DFT results

Compound	Symmetry	Case	experiment	Functional	Remark	Result
Ag2S3	R-3m	P = 2.5 GPa	-	rVV10	-	density of states within about 0.2 eV of the Fermi level 0.500 states/eV per atom
AlTeS	P21/c	-	-	DFT (PBEsol)	doubtful	density of states within about 0.4 eV of the Fermi level 0.212 states/eV per atom
ScSeCl	Pmmn	-	-	r2SCAN+D3(BJ)	-	volume 25 Å³ per atom
Ta3FePt	Cmme	-	-	hybrid DFT (HSE06)	-	density of states within about 0.4 eV of the Fermi level 0.602 states/eV per atom; spin polarisation near the Fermi level -11.84 %; largest spin moment on one atom 3.060 μB
Co5Pt4Ni	P3m1	-	-	EAM (force field)	-	bulk modulus 210 GPa
AlGeP	P3m1	-	-	PET-OMat-S (machine-learned potential)	-	formation energy -0.4 eV per atom
Ba2Ca2Zn2AsPBi2	Cm	-	-	DFT (r2SCAN)	-	formation energy -1.0 eV per atom
C2H10BN	P21/c	P = 1.5 GPa	-	r2SCAN+D3(BJ)	doubtful	hole mass (harmonic mean over directions) 2.828 m_e
Rh5Pt	Cmmm	-	-	hybrid DFT (HSE06)	-	calculated band gap 0.0 eV
USi3	Pm-3m	+0.5% isotropic strain within the (001) plane	-	PET-OMat-S (machine-learned potential)	without LO-TO splitting	highest zone-center phonon frequency 330 cm⁻¹
low-cristobalite AlPO4	-	-	density = 2.28 g/cm³ (orthorhombic (pseudotetragonal), calculated from X-ray cell), a = 7.103, b = 7.096, c = 7.011 Å (orthorhombic alpha-cristobalite type, C2221 setting, powder XRD, on the paper's own axes)	DFT (r2SCAN)	-	density 2.292 g/cm³; mean distance to the nearest neighbour 1.559 Å; lattice constant a 7.101 Å; lattice constant b 7.112 Å; lattice constant c 6.998 Å; shortest distance from Al to another atom 1.736 Å
Ta3MoCo2Cu2	P4mm	-	-	EAM (force field)	doubtful: it relaxed to a cell whose proportions differ from the given one's by over 8%	elastic constant C44 64.62 GPa; Poisson's ratio (Hill average) 0.362; longitudinal speed of sound in a polycrystal 3.899 km/s; transverse speed of sound in a polycrystal 1.814 km/s; elastic Debye temperature 249.5 K
VRh7	P-6m2	-	-	DFT (PBEsol)	-	bulk modulus 291 GPa
TiZrSnSe6	P312	-	-	r2SCAN+rVV10	-	bulk modulus 33 GPa
ScGaInYN4	Pm	-	-	DFT (r2SCAN)	-	transverse speed of sound in a polycrystal 2.984 km/s; elastic Debye temperature 406.7 K
CrCu5	Cmmm	constrained to the CrNi5 lattice	-	r2SCAN+rVV10	-	density of states within about 0.2 eV of the Fermi level 0.402 states/eV per atom; spin polarisation near the Fermi level 3.47 %; largest spin moment on one atom 3.353 μB
rutile MgF2	P42/mnm	-3% isotropic strain within the (001) plane	-	PBEsol+D3	-	mean in-plane stress, positive in tension -6.270 GPa
Ge5Te6	R-3m	-	-	rev-vdW-DF2	-	density of states within about 0.4 eV of the Fermi level 0.513 states/eV per atom
K2SnHfSe4	Imma	-	-	BEEF-vdW	doubtful	mean electron effective mass 0.57 electron masses
Zn5SnS5Se	Pm	-	-	hybrid DFT (HSE06)	-	calculated smallest direct gap 2.424 eV
La2Pt4GaAl3	P-4m2	-	-	DFT (r2SCAN)	-	density of states within about 0.2 eV of the Fermi level 0.722 states/eV per atom; elastic constant C11 153.2 GPa; elastic constant C12 84.24 GPa; elastic constant C13 123.8 GPa; elastic constant C33 151.6 GPa; elastic constant C44 44.43 GPa
Ba3SrAu2O	C2/m	-	-	MACE-MPA-0 (machine-learned potential)	-	volume 33 Å³ per atom
PbMnC2O6	R-3m	-	-	DFT (r2SCAN)	-	mean electron effective mass 0.72 electron masses
Ga5N3As2	R3m	-	-	PET-OMat-S (machine-learned potential)	-	volume 16 Å³ per atom
wurtzite-derived Mg2SbN3	Cmc21	-	-	PET-OMat-S+D3(BJ) (machine-learned potential)	-	bulk modulus 118 GPa
LaCoGe	P4/nmm	-0.75% isotropic strain within the (001) plane	unstrained LaCoGe (P4/nmm): volume = 20.60 Å³/atom (diffraction)	rVV10	-	volume 21 Å³ per atom
Ta11Mo	Cmmm	-	-	EAM (force field)	-	bulk modulus 197 GPa
YIn2AlAs4	I4/mmm	-	-	PET-MAD-S 1.6 (machine-learned potential)	-	shear modulus (Hill average) 31.96 GPa; Young's modulus (Hill average) 83.99 GPa; elastic constant C11 142.3 GPa; elastic constant C12 38.75 GPa; elastic constant C13 40.71 GPa; elastic constant C33 152.2 GPa
LuCu6N8	Fm-3m	-	-	SevenNet-l3i5 (machine-learned potential)	-	volume 13 Å³ per atom
NaClF	I4/mmm	-0.8% isotropic strain within the (110) plane	-	hybrid DFT (HSE06)	-	calculated band gap 3.7 eV
Cu2ZnZrS4	Pmn21	-	-	hybrid DFT (HSE06)	-	formation energy -0.9 eV per atom
CdHg3S4	R3m	-	-	hybrid DFT (HSE06)	-	calculated band gap 0.7 eV